- ordered Ba₀.₅Ca₀.₅Pt₅ [Pmmm, #47]: r²SCAN first-neighbor distance r(Pt–Pt) 2.65 Å, Ca–Pt nearest-neighbor distance 3.07 Å, Ba–Pt nearest-neighbor distance 3.20 Å
- CuC₃N₇H₄ [P-1, #2]: r2SCAN+rVV10 compression modulus 19 GPa
- tetragonal barium yttrium tantalate: r²SCAN r2SCAN band gap without spin-orbit coupling 4.09 eV [experiment: Ba2YTaO6 (Fm-3m): band gap 4.6 eV (powder, diffuse reflectance)]
- ScPdIn2 [I4/mmm]: r²SCAN color coordinate L* 81, a* coordinate in CIELAB color space 1, b* value 5, metric chroma C*_ab 5